First-principles data

Calculations on K₂ZnSe₂ (potassium zinc selenide) (Immm, no. 71) with PBEsol yield a mean atomic volume of 27.6 Å³/atom.

Calculations on Na3Li3TePo2 (Imm2) (+1.5% uniaxial strain along [001]) with HISS+SOC yield a calculated band-gap energy of 2.09 eV.

Calculations on YAgS2 (C2) with r2SCAN yield a directionally averaged hole effective mass (harmonic mean) of 0.636 m₀.

Calculations on V (Pm-3n, no. 223) with r2SCAN+rVV10 yield a mean atomic volume of 13.4 Å³/atom. As measured, V (Im-3m) has a volume of 13.89 Å³/atom (diffraction).

With B3LYP, we obtain for ordered GaAs₀.₂₅P₀.₂₅Sb₀.₅ (I-4, no. 82) a calculated band-gap energy of 0.98 eV.

Calculations on CsAgHfF₆ (cesium silver hafnium fluoride) (P312, no. 149) with PET-MAD-S 1.6 (machine-learned potential) yield a lowest optical phonon frequency at Γ (imaginary shown as negative) of 31.21 1/cm.

With PBEsol, we obtain for CsRhS₂ (cesium rhodium sulfide) (R-3m, no. 166) an E_f of -0.79 eV atom⁻¹.

Calculations on SnHfSe₂Te₂ (C2/m, no. 12) with HSE06+D3(BJ) yield a DOS within ~0.4 eV of EF of 0.118 states/eV per atom.

Calculations on RbCaAuS2 (Cmme) with vdW-DF-C09 (remark: doubtful: it relaxed to a cell whose proportions differ from the given one's by over 8%) yield a CBM effective mass of 0.69 m₀.

With HSE06, we obtain for the Ti-Nb compound TiNb₇ (P4/mmm, no. 123) an E_f of 0.03 eV atom⁻¹.

With PET-OMAD-S (machine-learned potential), we obtain for w-AlN (-2.25% biaxial strain in the (11-20) plane) a mean atomic volume of 10.2 Å³/atom. In experiments on unstrained AlN (P63mc), the volume is 10.43 Å³/atom (diffraction).

Calculations on ordered Cd₀.₁₂₅Zn₀.₈₇₅S₀.₆₂₅Se₀.₃₇₅ (P3m1, no. 156) with r2SCAN+D3(BJ)-ATM (remark: doubtful: it includes the strain energy of another functional's geometry) yield an E_f of -0.92 eV atom⁻¹.

Calculations on Rb₂FeRuO₆ (rubidium iron ruthenium oxide) (R3m, no. 160) with TPSS yield a calculated band-gap energy of 0.00 eV.

Calculations on AgCd₂GaTe₄ (silver cadmium gallium telluride) (I-42m, no. 121) (+0.5% biaxial strain in the (001) plane) with r2SCAN yield a mean atomic volume of 33.1 Å³/atom.

Calculations on ScMoN₃ (scandium molybdenum nitride) (Pmc2₁, no. 26) with HSE06 yield a density of 5.154 g/cm3, an average nearest-neighbor distance ⟨dNN⟩ of 1.883 Å, a cell parameter a of 3.429 Å, a b-axis length of 5.747 Å, a length of lattice vector c of 5.981 Å and an average of the 8 shortest interatomic distances from the Sc site of 2.384 Å.

With SevenNet-l3i5 (machine-learned potential), we obtain for Pd4Pt4Ag (I4/mmm) an incompressibility of 197 GPa.